First-principles data

compound & symmetry & case & theory & remark & result & measured \\
\hline
WMo2TaN4 & P-6m2 & neutral W-on-Mo antisite, 32-atom cell & LDA & - & electronic density of states near the Fermi level (within about 0.4 eV) 0.333 states/eV per atom & - \\
CuInSnO$_{4}$ (copper indium tin oxide) & Imma & - & rSCAN & doubtful: it includes the strain energy of another functional's geometry & formation energy -1.38 eV/atom & - \\
CdHg3S2Te2 & Cmm2 & - & Stillinger-Weber (force field) & - & Debye temperature derived from elastic moduli 172.2 K & - \\
ZrTiS2Se2 & P-3m1 & neutral S-on-Se antisite, 24-atom cell & PBE+D3(BJ) & - & electronic density of states near the Fermi level (within about 0.4 eV) 0.187 states/eV per atom & - \\
Fe$_{2}$SbAsS$_{2}$ & P2$_{1}$ & - & PBEsol & - & mean Sb–neighbor distance (4 nearest neighbors) 2.491 angstrom; mean As–neighbor distance (4 nearest neighbors) 2.449 angstrom & - \\
wurtzite ZnO & P63mc & Mn substituting for Zn, 1 in 18 & PBEsol & - & total magnetic moment per cell 4.927 μB; maximum spin magnetic moment on a single atom 4.247 μB & - \\
In$_{5}$AlN$_{6}$ (indium aluminum nitride) & P3m1 & neutral missing In atom (v$_\text{In}$) (site 1 of 5), 36 atoms per supercell, pure elements as reference & PET-OMat-S (machine-learned potential) & - & formation enthalpy 5.89 eV & - \\
Cd3MgSe4 & R-3m & neutral Mg interstitial, 32-atom cell & TPSS & - & electronic density of states near the Fermi level (within about 0.4 eV) 0.090 states/eV per atom & - \\
Si5Ge3 & P-43m & - & PBEsol & - & formation energy 0.02 eV/atom & - \\
Zr$_{2}$Sn$_{2}$SSe$_{7}$ & Cm & - & LDA & - & electronic density of states near the Fermi level (within about 0.4 eV) 0.258 states/eV per atom & - \\
CaCN$_{2}$ & C2/m & neutral missing C atom (v$_\text{C}$), 32-atom supercell at -0.5% (0001) epitaxial strain & rSCAN & - & maximum spin magnetic moment on a single atom 0.541 μB & - \\
tetragonal TlInSe2 & I4/mcm & (101) surface, 7.8 Å film & HSE06@PBE & - & theoretical energy gap 1.91 eV & bulk TlInSe2 (I4/mcm): band gap = 1.21 eV (single crystal, indirect) \\
PbF$_{4}$ (lead fluoride) & I4/mmm & sheet, 1 ML & PBE+D3(BJ) & - & energy of cleavage 0.25 J/m² & - \\
Fe$_{2}$CoNi intermetallic & P4/mmm & (110) surface, thickness t = 6.1 Å & LDA & - & electronic density of states near the Fermi level (within about 0.2 eV) 1.040 states/eV per atom; degree of spin polarisation around E$_{F}$ -66.82 %; maximum spin magnetic moment on a single atom 2.702 μB & - \\
rutile TiO2 & P42/mnm & (110) surface, 13.0 Å film & r2SCAN+rVV10 & - & conduction band minimum below the vacuum level 5.34 eV & TiO2 (rutile, P42/mnm): electron affinity = 3.9 eV (approximate) \\
InAl2P2As & P3m1 & neutral P vacancy (next to 3 Al and 1 In), 24-atom cell & r2SCANh & - & theoretical ε(lowest unoccupied) − ε(highest occupied) 0.000 eV & - \\
GeSb$_{2}$S$_{2}$Te$_{2}$ & R3m & neutral missing Sb atom (v$_\text{Sb}$) (next to 6 Te), 28 atoms per supercell, pure elements as reference & r2SCAN & doubtful: it includes the strain energy of another functional's geometry & formation enthalpy 1.16 eV & - \\
SrZn$_{2}$Sb$_{2}$ (strontium zinc antimonide) & P$\bar{3}$m1 & neutral missing Sb atom (v$_\text{Sb}$), 30-atom host supercell & WC & - & electronic density of states near the Fermi level (within about 0.4 eV) 0.127 states/eV per atom & - \\
BaCa2Sb2 & P-3m1 & (11-20) surface, 10.2 Å film & LDA & - & theoretical energy gap 1.12 eV & - \\
AgBiS$_{2}$ (silver bismuth sulfide) & R$\bar{3}$m & - & PBEsol & - & a 3.990 angstrom; c lattice constant 18.47 angstrom; crystal density 7.452 g/cm3; average nearest-neighbor distance 2.744 angstrom; minimum nearest-neighbour distance 2.717 angstrom & a = 4.07, c = 19.06 Å (β, matildite); AgBiS2 (matildite, P-3m1): density = 6.99 g/cm³ (calculated from cell, X-ray) \\
Cs$_{2}$AgInBr$_{6}$ (cesium silver indium bromide) & I4/mmm & - & PBE & - & a 7.947 angstrom; c lattice constant 11.16 angstrom & - \\
In$_{2}$Al$_{3}$As$_{5}$ (indium aluminum arsenide) & Imm2 & (100) surface, thickness t = 4.1 Å & PBEsol & - & VBM depth below vacuum 5.45 eV & - \\
PdSe2 & Pa-3 & - & PET-MAD-S 1.6 (machine-learned potential) & - & volume 20.5 Å3/atom & PdSe2 (Pbca): volume = 21.20 Å³/atom (diffraction) \\
InGaO$_{3}$ (indium gallium oxide) & R32 & neutral missing In atom (v$_\text{In}$), 40-atom host supercell & HSE06@PBE & - & theoretical largest energy gap near the Fermi level 1.151 eV; theoretical ε(lowest unoccupied) − ε(highest occupied) 0.550 eV; total magnetic moment per cell 3 μB; maximum spin magnetic moment on a single atom 0.309 μB & undoped InGaO3 (β-Ga2O3 type, C2/m): band gap = 3.3 eV (approximate) \\
bcc Nb (001) surface & - & thickness t = 14.7 Å & PBEsol & - & specific surface energy 2.59 J/m² & Nb (Im-3m): mean surface energy = 2.21 J/m² (at melting point, in vacuum, zero creep) \\
WMoCuAl$_{5}$ intermetallic & P4/mmm & - & LDA & - & electronic density of states near the Fermi level (within about 0.4 eV) 0.171 states/eV per atom & - \\
GeSb2Te4 & R-3m & - & PBEsol & - & a 4.246 angstrom; c lattice constant 38.82 angstrom; crystal density 6.793 g/cm3; average nearest-neighbor distance 2.982 angstrom; minimum nearest-neighbour distance 2.933 angstrom & a = 4.24, c = 41.125 Å (stable, layered), density = 6.467 g/cm³ (stable, layered, calculated from lattice parameters) \\
Ti$_{5}$NbN$_{6}$ (titanium niobium nitride) & C2/m & neutral Nb on the Ti site (Nb$_\text{Ti}$) (site 1 of 3), 36 atoms per supercell, pure elements as reference & r2SCAN & doubtful: it includes the strain energy of another functional's geometry & formation enthalpy 1.73 eV & - \\
Cs2SnI6 & Fm-3m & - & PBEsol+D3 & - & theoretical energy gap 0.00 eV & - \\
CrAu$_{4}$ intermetallic & I4/m & - & LDA & - & magnetic moment per atom 0.73 μB per atom & - \\
MoSnS$_{4}$ (molybdenum tin sulfide) & P$\bar{6}$m2 & Bi substitutional on Sn (Bi$_\text{Sn}$), 1 out of 4 & LDA & - & substitution energy 1.40 eV & - \\
Ti$_{6}$Ir$_{7}$Al$_{16}$ intermetallic & Fm$\bar{3}$m & Sn substitutional on Al (Sn$_\text{Al}$) (9-fold site), 1 out of 16 & PET-MAD-S 1.6 (machine-learned potential) & - & substitution energy 1.57 eV & - \\